First-principles data

compound  space group  method  result  expt.
Bi4Se3S3  Pmc21  DFT-HSE06  calculated E<sub>g</sub>^dir 1.70 eV  -
Sr<sub>2</sub>CoTi<sub>2</sub>O<sub>7</sub>  Cmcm  r2SCAN+U  calculated E<sub>g</sub>^dir 1.25 eV  -
MgBeSiO4  I-4  DFT-r2SCAN  calculated E<sub>g</sub>^dir 6.33 eV  -
Na2CdGeO4  Pc  DFT-HSE06  calculated E<sub>g</sub>^dir 3.98 eV  -
RhGe<sub>3</sub>BAs<sub>4</sub>  P1  DFT-HSE06  calculated E<sub>g</sub>^dir 1.27 eV  -
Cs<sub>2</sub>NaAlF<sub>6</sub>  Fm-3m  r2SCAN0  calculated E<sub>g</sub>^dir 10.74 eV; crystallographic density D<sub>x</sub> 4.56 g cm⁻³; formation energy with respect to competing phases 17 meV atom⁻¹  -
K<sub>2</sub>WS<sub>4</sub>  Pnma  HSEsol  calculated E<sub>g</sub>^dir 2.57 eV; calculated energy gap including spin-orbit interaction 2.56 eV; crystallographic density D<sub>x</sub> 3.34 g cm⁻³; formation energy with respect to competing phases -12 meV atom⁻¹  -
Ag2S  Cmcm  DFT-HSE06  calculated E<sub>g</sub>^dir 2.25 eV  Ag2S (P21/c): band gap = 1.1 eV (approximate value)
TeO3  Pnma  DFT-HSE06  calculated E<sub>g</sub>^dir 2.88 eV  -
MgW<sub>2</sub>O<sub>6</sub>  P4<sub>2</sub>/mnm  DFT-r2SCAN  calculated E<sub>g</sub>^dir 1.49 eV  -
K<sub>2</sub>CuTaS<sub>4</sub>  Fddd  DFT-HSE06  calculated E<sub>g</sub>^dir 3.50 eV  -
Fe2O3  P-1  r2SCAN+U  calculated E<sub>g</sub>^dir 1.91 eV  Fe2O3 (corundum, R-3c): smallest direct gap = 2.58 eV (photoelectrochemical spectral response)
Ca<sub>2</sub>CdP<sub>2</sub>  Cmc2<sub>1</sub>  DFT-HSE06  calculated E<sub>g</sub>^dir 2.05 eV  optical gap = 1.98 eV (at an unstated temperature, by optical measurements)
Ni<sub>2</sub>O(SO<sub>4</sub>)  I4<sub>1</sub>/amd  r2SCAN+U  calculated E<sub>g</sub>^dir 3.14 eV  -
alpha-B<sub>2</sub>O<sub>3</sub>  -  r2SCAN0  calculated E<sub>g</sub>^dir 10.16 eV; crystallographic density D<sub>x</sub> 2.57 g cm⁻³; formation energy with respect to competing phases -1962 meV atom⁻¹  density = 2.56 g/cm³ (B2O3-I (hexagonal))
Ga<sub>2</sub>SnAs<sub>2</sub>Se  R3m  DFT-HSE06  calculated E<sub>g</sub>^dir 0.62 eV  -
PbThF<sub>6</sub>  P-6  DFT-HSE06  calculated E<sub>g</sub>^dir 7.19 eV  -
BeSiO<sub>3</sub>  Cmme  DFT-r2SCAN  calculated E<sub>g</sub>^dir 5.92 eV  -
Na<sub>2</sub>CdO<sub>2</sub>  Ibam  DFT-PBE  calculated E<sub>g</sub>^dir 0.90 eV  -
Li<sub>3</sub>AlSiO<sub>5</sub>  Pna2<sub>1</sub>  DFT-HSE06  calculated E<sub>g</sub>^dir 6.44 eV  -
AgAuSe  Pbcm  DFT-HSE06  calculated E<sub>g</sub>^dir 1.55 eV  -
CaC2-type BaO<sub>2</sub>  -  DFT-HSE06  calculated E<sub>g</sub>^dir 3.82 eV  -
Cu<sub>3</sub>Fe<sub>2</sub>AlO<sub>6</sub>  C2/m  DFT-r2SCAN  calculated E<sub>g</sub>^dir 0.57 eV  -
CsNiBr<sub>3</sub>  Pm-3m  DFT-HSE06  calculated E<sub>g</sub>^dir 2.37 eV  -
Rb<sub>2</sub>LiScSb<sub>2</sub>  P-4m2  DFT-HSE06  calculated E<sub>g</sub>^dir 2.17 eV  -
CaLu2O2F4  P-1  DFT-HSE06  calculated E<sub>g</sub>^dir 6.23 eV; crystallographic density D<sub>x</sub> 7.66 g cm⁻³; formation energy with respect to competing phases 150 meV atom⁻¹  -
HfCsO2F  Pmma, orthorhombic  DFT-HSE06  calculated E<sub>g</sub>^dir 5.33 eV  -
NaPO<sub>3</sub>  P3<sub>1</sub>  DFT-HSE06  calculated E<sub>g</sub>^dir 7.03 eV; crystallographic density D<sub>x</sub> 2.30 g cm⁻³; formation energy with respect to competing phases 47 meV atom⁻¹  NaPO3 (amorphous): density = 2.48 g/cm³
Fe<sub>3</sub>Nb<sub>3</sub>SbTe<sub>3</sub>  R3m  DFT-HSE06  calculated E<sub>g</sub>^dir 0.98 eV  -
HfRuOsSi  F-43m  DFT-HSE06  calculated E<sub>g</sub>^dir 1.34 eV  -
Si<sub>2</sub>B<sub>2</sub>ON<sub>4</sub>  C2  DFT-r2SCAN  calculated E<sub>g</sub>^dir 5.24 eV  -
CSCl<sub>6</sub>  P-1  r2SCAN+D4  calculated E<sub>g</sub>^dir 2.25 eV  -